{"compound": "cubic cesium nickel tin bromide (Cs₂NiSnBr₆)", "space_group": "#225", "method": "r²SCAN+rVV10", "maximum atomic magnetic moment μ_max [μ_B]": 1.45, "volume magnetization μ_0M [T]": 0.00, "FM stabilisation energy against the most favourable competing order [meV per magnetic atom]": -74}
{"compound": "trigonal PdGeTeO₆", "space_group": "#149", "method": "r2SCAN", "maximum atomic magnetic moment μ_max [μ_B]": 1.36, "volume magnetization μ_0M [T]": 0.00, "FM stabilisation energy against the most favourable competing order [meV per magnetic atom]": -41.9}
{"compound": "hexagonal vanadium platinum nitride (V₂PtN)", "space_group": "#194", "method": "r2SCAN", "maximum atomic magnetic moment μ_max [μ_B]": 0.43, "volume magnetization μ_0M [T]": 0.00, "absolute spin polarisation at the Fermi level [%]": 0.0, "FM stabilisation energy against the most favourable competing order [meV per magnetic atom]": -1.6}
{"compound": "orthorhombic TlNiSb₂O₈", "space_group": "#71", "method": "r2SCAN", "maximum atomic magnetic moment μ_max [μ_B]": 0.93, "volume magnetization μ_0M [T]": 0.00, "FM stabilisation energy against the most favourable competing order [meV per magnetic atom]": -16.5}
{"compound": "monoclinic copper cobalt oxide (CuCo₄O₅)", "space_group": "#12", "method": "r²SCAN+U", "maximum atomic magnetic moment μ_max [μ_B]": 2.57, "volume magnetization μ_0M [T]": 0.00, "FM stabilisation energy against the most favourable competing order [meV per magnetic atom]": -64}
{"compound": "orthorhombic MgFeSiO₄", "space_group": "#74", "method": "r²SCAN+U", "maximum atomic magnetic moment μ_max [μ_B]": 3.47, "volume magnetization μ_0M [T]": 0.00, "FM stabilisation energy against the most favourable competing order [meV per magnetic atom]": -15}
{"compound": "Ag2RuO2(AsO4)", "space_group": "C2/m", "method": "r2SCAN", "maximum atomic magnetic moment μ_max [μ_B]": 1.12, "volume magnetization μ_0M [T]": 0.00}
{"compound": "monoclinic CuMnO(PO₄)", "space_group": "#15", "method": "r²SCAN+U", "maximum atomic magnetic moment μ_max [μ_B]": 3.40, "volume magnetization μ_0M [T]": 0.40, "FM stabilisation energy against the most favourable competing order [meV per magnetic atom]": -17}
{"compound": "PuNi3-type GdFe₃", "method": "r2SCAN", "maximum atomic magnetic moment μ_max [μ_B]": 7.58, "volume magnetization μ_0M [T]": 0.11, "absolute spin polarisation at the Fermi level [%]": 54, "FM stabilisation energy against the most favourable competing order [meV per magnetic atom]": -150, "lab value": "saturation moment per atom = 0.4025 μB (2 K, SQUID magnetometry)"}
{"compound": "Ir3Si", "space_group": "P4/mmm", "method": "r2SCAN", "maximum atomic magnetic moment μ_max [μ_B]": 0.67, "volume magnetization μ_0M [T]": 0.25, "absolute spin polarisation at the Fermi level [%]": 19, "FM stabilisation energy against the most favourable competing order [meV per magnetic atom]": 12}
{"compound": "TlSr4BiCu2O10", "space_group": "I4/mmm", "method": "r2SCAN", "remark": "the magnetic order is undecided", "maximum atomic magnetic moment μ_max [μ_B]": 0.22, "volume magnetization μ_0M [T]": 0.04, "absolute spin polarisation at the Fermi level [%]": 42, "FM stabilisation energy against the most favourable competing order [meV per magnetic atom]": 6}
{"compound": "alpha-Fe2O3", "space_group": "R-3c", "method": "PBE+U", "maximum atomic magnetic moment μ_max [μ_B]": 3.78, "volume magnetization μ_0M [T]": 0.00, "FM stabilisation energy against the most favourable competing order [meV per magnetic atom]": -313, "lab value": "ordered moment = 5 μB (α, corundum, for Fe, approximate, neutron diffraction), saturation magnetisation = 0.00314 T (hematite, weak moment from spin canting)"}
{"compound": "monoclinic lithium vanadium oxide (LiV₂O₄)", "space_group": "#8", "method": "r²SCAN+U", "maximum atomic magnetic moment μ_max [μ_B]": 1.38, "volume magnetization μ_0M [T]": 0.50}
{"compound": "monoclinic Mn₄SiO₄(TeO₃)Br₂", "space_group": "#11", "method": "r²SCAN+U+rVV10", "maximum atomic magnetic moment μ_max [μ_B]": 4.24, "volume magnetization μ_0M [T]": 0.00, "FM stabilisation energy against the most favourable competing order [meV per magnetic atom]": -20}
{"compound": "orthorhombic intermetallic YMn₂Al₃", "space_group": "#65", "method": "r2SCAN", "maximum atomic magnetic moment μ_max [μ_B]": 3.33, "volume magnetization μ_0M [T]": 0.00, "absolute spin polarisation at the Fermi level [%]": 0.0, "FM stabilisation energy against the most favourable competing order [meV per magnetic atom]": -73}
{"compound": "Na2NpF6", "space_group": "P321", "method": "r2SCAN", "maximum atomic magnetic moment μ_max [μ_B]": 2.58, "volume magnetization μ_0M [T]": 0.00, "FM stabilisation energy against the most favourable competing order [meV per magnetic atom]": -1}